Q: What does HSE06+D3 give for orthorhombic Bi2TeSI2 in Pmn21, no. 31?
A: The theoretical energy gap is 1.8 eV.

Q: What does r²SCAN+rVV10 give for orthorhombic Hf2NbO6Br in Cmcm, no. 63?
A: The formation enthalpy is -3.2 eV atom⁻¹.

Task: estimate the r²SCAN+U result for tetragonal V(P2)(PO4) in P4/n, no. 85.
Answer: calculated density 2.43 g/cm^3 and decomposition energy (negative if stable) 349 meV/atom

Q: What does HSE06 give for Sc2Be2C2S in R-3m?
A: The theoretical energy gap is 1.1 eV.

Q: What does PBEsol give for tetragonal cesium nickel fluoride (Cs7Ni2F11) in I4/mmm, no. 139?
A: The atomic volume is 20 Å^3/atom.

Q: What does PBEsol give for monoclinic TcRhGeAs in P21/m, no. 11?
A: The calculated density is 9.69 g/cm^3 and the DOS at E_F is 0.63 per eV per atom.

Q: What does r2SCAN give for orthorhombic CuGaSi2As4 in Pmn21, no. 31 (no spin)?
A: The theoretical minimum direct band gap is 0.39 eV.

Task: estimate the r2SCAN result for orthorhombic lithium beryllium fluoride (Li2BeF4) in Pbam, no. 55.
Answer: formation enthalpy -3.2 eV atom⁻¹
Experimentally, Li2BeF4 (R-3) has a formation enthalpy of -2274 kJ/mol (298 K).

Task: estimate the r²SCAN+D4 result for trigonal Sb2Te2Se in P-3m1, no. 164.
Answer: calculated density 6.07 g/cm^3 and decomposition energy (negative if stable) -10 meV/atom

Q: What does r2SCAN give for triclinic Mn2OCl4 in P-1, no. 2?
A: The formation enthalpy is -1.5 eV atom⁻¹.

Task: estimate the r²SCAN+U result for orthorhombic chromium vanadium oxide (CrVO3) in Ibca, no. 73.
Answer: formation enthalpy -2.4 eV atom⁻¹

Task: estimate the r2SCAN result for monoclinic tantalum niobium nitride (Ta4Nb2N3) in C2/m, no. 12.
Answer: magnetic moment per atom 0.0 μB/atom

Task: estimate the r2SCAN result for monoclinic Al2B2P2O11 in C2, no. 5.
Answer: r2SCAN electronic dielectric constant 1.92

Q: What does HSE06 give for Zn(OH)2 in Cm?
A: The theoretical energy gap is 4.6 eV.

Task: estimate the r2SCAN result for tetragonal intermetallic Mn2NiAuBi2 in P-4m2, no. 115.
Answer: atomic volume 21 Å^3/atom

Q: What does r2SCAN give for monoclinic zirconium copper phosphide (Zr2CuP) in P21/m, no. 11?
A: The theoretical energy gap is 0.0 eV.

Task: estimate the r²SCAN+U result for rhombohedral silver nickel fluoride (AgNiF3) in R-3, no. 148.
Answer: formation enthalpy -1.8 eV atom⁻¹

Task: estimate the r²SCAN+rVV10 result for monoclinic CuFeO(OH)2F in Cc, no. 9.
Answer: maximum altermagnetic spin splitting 0.31 eV, average altermagnetic spin splitting 0.043 eV and stabilization energy of the best altermagnetic state over the best non-altermagnetic state 55.1 meV per magnetic atom

Q: What does r²SCAN+rVV10 give for trigonal Ba3As2S8 in P-3m1, no. 164?
A: The calculated density is 3.95 g/cm^3, the decomposition energy (negative if stable) is 16 meV/atom and the cohesive energy of the solid is 4.19 eV atom⁻¹.

Q: What does r2SCAN give for cubic scandium platinum carbide (ScPtC) in F-43m, no. 216?
A: The calculated density is 10.14 g/cm^3, the decomposition energy (negative if stable) is 704 meV/atom, the cohesive energy of the solid is 5.95 eV atom⁻¹ and the DOS at E_F is 0.42 per eV per atom.

Q: What does r²SCAN+rVV10 give for orthorhombic cesium copper gallium selenide (CsCu2GaSe3) in Ama2, no. 40?
A: The magnetic moment per atom is 0.0 μB/atom.

Task: estimate the r²SCAN+U result for monoclinic lithium nickel oxide (Li5Ni13O18) in C2/m, no. 12.
Answer: calculated density 5.70 g/cm^3, decomposition energy (negative if stable) 16 meV/atom and DOS at E_F 0.03 per eV per atom

Q: What does PBE give for trigonal ZrSi3C4 in P3m1, no. 156?
A: The formation enthalpy is 0.0 eV atom⁻¹.

Q: What does r2SCAN give for YbMo6S8 in P-1?
A: The formation enthalpy is -1.0 eV atom⁻¹.

Q: What does r2SCAN give for tetragonal intermetallic Sc2Os in I4/mmm, no. 139?
A: The atomic volume is 20 Å^3/atom.

Q: What does r²SCAN+rVV10 give for monoclinic PNH3Cl3 in P21/m, no. 11?
A: The calculated density is 2.01 g/cm^3, the decomposition energy (negative if stable) is 104 meV/atom and the cohesive energy of the solid is 3.06 eV atom⁻¹.

Task: estimate the r²SCAN+U result for monoclinic potassium lithium nickel oxide (K2LiNi3O8) in Pm, no. 6 (remark: the magnetic order is undecided).
Answer: magnetic moment per atom 0.1 μB/atom

Task: estimate the r²SCAN+U result for hexagonal calcium cobalt oxide (CaCo3O6) in P-6, no. 174.
Answer: formation enthalpy -1.5 eV atom⁻¹

Q: What does r²SCAN linear response, Monte Carlo give for tetragonal barium vanadium oxide (Ba2VO4) in I4/mmm, no. 139 (transition: Néel)?
A: The Néel temperature from linear-response theory is 88 K.

Task: estimate the r²SCAN+U result for triclinic chromium fluoride (Cr3F7) in P-1, no. 2.
Answer: calculated density 3.72 g/cm^3

Task: estimate the r2SCAN result for tetragonal europium selenide (EuSe2) in I4/mcm, no. 140 (remark: the magnetic order is undecided).
Answer: magnetic moment per atom 2.3 μB/atom
In experiments on it, the saturation moment per atom is 2.333 μB (tetragonal, single crystal, in a saturating field, 2 K, isothermal magnetisation).

Q: What does r²SCAN+rVV10 give for tetragonal ordered Na0.5Li0.5GaS2 in I-4, no. 82?
A: The formation enthalpy is -1.1 eV atom⁻¹.